{"formula": "In2Ga7", "sg": "P-31m", "xc": "DFT-r2SCAN", "mean atomic volume [Å³/atom]": 20.5}
{"formula": "Nb2MnNi3", "sg": "P63/mmc", "xc": "DFT-r2SCAN", "mean atomic volume [Å³/atom]": 13.2}
{"formula": "ordered WTe0.5Se1.5", "sg": "P-6m2", "xc": "r2SCAN+rVV10", "mean atomic volume [Å³/atom]": 21.8}
{"formula": "RbBaPuCl6", "sg": "P-31c", "xc": "r2SCAN+rVV10", "mean atomic volume [Å³/atom]": 35.6}
{"formula": "Mn2Rh3Si", "sg": "Cmmm", "xc": "DFT-r2SCAN", "mean atomic volume [Å³/atom]": 13.5}
{"formula": "LTO Nd2NiO4", "xc": "r2SCAN+U", "mean atomic volume [Å³/atom]": 13.1, "expt.": "volume = 13.04 Å³/atom (diffraction)"}
{"formula": "PdPt3Cu6", "sg": "P21/m", "xc": "DFT-r2SCAN", "mean atomic volume [Å³/atom]": 13.1}
{"formula": "MgSnSiO5", "sg": "C2/c", "xc": "DFT-r2SCAN", "mean atomic volume [Å³/atom]": 11.4}
{"formula": "MnScInTe3", "sg": "P21/m", "xc": "r2SCAN+rVV10", "mean atomic volume [Å³/atom]": 30.6}
{"formula": "Pd4Cu5Sb", "sg": "P-1", "xc": "DFT-r2SCAN", "mean atomic volume [Å³/atom]": 13.9}
{"formula": "AuNbF10", "sg": "P-1", "xc": "r2SCAN+rVV10", "mean atomic volume [Å³/atom]": 14.3}
{"formula": "Cs2KVOF5", "sg": "I4mm", "xc": "r2SCAN+U", "mean atomic volume [Å³/atom]": 18.3}
{"formula": "RbNaZn3O4", "sg": "Cm", "xc": "DFT-r2SCAN", "mean atomic volume [Å³/atom]": 13.7}
{"formula": "MoFePt2", "sg": "I4/mmm", "xc": "DFT-r2SCAN", "mean atomic volume [Å³/atom]": 14.5}
{"formula": "LaPt6B2", "sg": "P6/mmm", "xc": "DFT-r2SCAN", "mean atomic volume [Å³/atom]": 16.9}
{"formula": "Li2CaH4", "sg": "I41/amd", "xc": "DFT-r2SCAN", "mean atomic volume [Å³/atom]": 10.5}
{"formula": "BaFeRhAs2", "sg": "I-4m2", "xc": "DFT-r2SCAN", "mean atomic volume [Å³/atom]": 21.4}
{"formula": "ordered YbIn1.5Ga0.5", "sg": "P3m1", "xc": "DFT-r2SCAN", "mean atomic volume [Å³/atom]": 24.7}
{"formula": "PdPtSbO6", "sg": "C2/c", "xc": "DFT-r2SCAN", "mean atomic volume [Å³/atom]": 11.4}
{"formula": "Rb2WSe4", "sg": "Pnma", "xc": "r2SCAN+rVV10", "mean atomic volume [Å³/atom]": 33.0}
{"formula": "AlBr3·6H2O", "sg": "R-3c", "xc": "r2SCAN+rVV10", "mean atomic volume [Å³/atom]": 11.7}
{"formula": "Fr(NH3)2NH2", "sg": "C2221", "xc": "r2SCAN+rVV10", "mean atomic volume [Å³/atom]": 10.9}
{"formula": "Ba4Pt", "sg": "Pm-3m", "xc": "DFT-r2SCAN", "mean atomic volume [Å³/atom]": 51.9}
{"formula": "Sr3TcH7", "sg": "P63/mmc", "xc": "DFT-r2SCAN", "mean atomic volume [Å³/atom]": 15.2}